Formula & Space group & Case & Functional & Result \\
\hline
Zn$_{7}$PbGe$_{8}$As$_{16}$ & P1, no. 1 & - & HSE06 & heat of formation -0.15 eV per atom \\
KPb$_{5}$GaO$_{12}$ & C2/m, no. 12 & - & G0W0 from r2SCAN & computed G₀W₀ gap 1.85 eV \\
Ti$_{3}$W$_{2}$B$_{4}$C$_{4}$ & R$\bar{3}$m, no. 166 & (0001)-oriented surface & PBEsol & specific surface energy 1.10 J m⁻² \\
Ba$_{2}$HfO$_{4}$ & I4/mmm, no. 139 & - & HSE06 & computed energy band gap 4.85 eV \\
CeY2Nb3O12 & C2/c & - & HSE06 & computed energy gap including spin-orbit interaction 2.69 eV \\
CsIn$_{4}$As$_{3}$S$_{2}$ & P$\bar{4}$m2, no. 115 & - & r2SCAN+rVV10 & magnetic moment per atom 0.00 μ_B/atom \\
KTb$_{3}$Cu$_{8}$Si$_{8}$ & P4/mmm, no. 123 & - & r²SCAN & modulus of elasticity in shear 67 GPa; elastic modulus 167 GPa \\
HfTaB2C & R3m & - & r²SCAN & magnetic moment per atom 0.00 μ_B/atom \\
Cs$_{2}$NiPt$_{3}$Ge$_{4}$ & C222, no. 21 & (010)-oriented surface, spin polarisation off & PBEsol & electron work function 1.08 eV \\
AcGaO$_{3}$ & R$\bar{3}$c, no. 167 & - & r²SCAN & D$_{calc}$ 9.30 g/cc; cohesive energy E$_{c}$ 5.94 eV per atom \\
YSi$_{3}$ & P$\bar{6}$m2, no. 187 & - & r²SCAN & bulk modulus 86 GPa \\
BiMo$_{2}$O$_{7}$(O$_{3}$) & P2$_{1}$/m, no. 11 & - & HSE06 & computed lowest direct bandgap 3.48 eV; computed energy gap including spin-orbit interaction 3.19 eV \\
LaY(BO$_{3}$)$_{2}$ & Pmn2$_{1}$, no. 31 & - & an estimate of Ce³⁺'s light (PBEsol ΔSCF and a learned potential's force constants, scaled to measurement) & estimated Ce³⁺ 5d→4f emission energy 3.46 eV \\
ilmenite sodium antimonate & - & - & rev-vdW-DF2 & magnetic moment per atom 0.00 μ_B/atom \\
Ca$_{2}$TiO$_{4}$ & Pbca, no. 61 & (010)-oriented surface & r²SCAN & IP 6.28 eV \\
LaNiCu & Pnma, no. 62 & (101)-oriented surface & RPBE & adsorption energy of intact N$_{2}$ (RPBE) -0.44 eV \\
Ba$_{3}$SbTe & P3m1, no. 156 & (0001)-oriented surface & r2SCAN+rVV10 & specific surface energy 0.25 J m⁻² \\
MnKO2 & #63 & - & PBEsol & cell volume per atom 17.5 Å^3/atom \\
K3NaCu4Se4 & P4mm & - & optB86b-vdW & magnetic moment per atom 0.00 μ_B/atom \\
Mg$_{4}$Ti$_{3}$O$_{10}$ & C2, no. 5 & - & HSE06 & cell volume per atom 10.9 Å^3/atom \\
B$_{3}$CN$_{3}$ & Cc, no. 9 & - & r²SCAN & modulus of elasticity in shear 94 GPa; elastic modulus 227 GPa \\
AlScSe3 & #62 & - & r2SCAN+rVV10 & magnetic moment per atom 0.00 μ_B/atom \\
Zr$_{3}$PS$_{4}$ & P6$_{3}$/mmc, no. 194 & - & r²SCAN & heat of formation -1.69 eV per atom \\
AgInSi$_{2}$As$_{4}$ & I$\bar{4}$, no. 82 & - & DD-RSH-CAM with spin-orbit coupling & computed excess of the smallest direct bandgap over the fundamental bandgap at the DD-RSH-CAM level 0.00 eV \\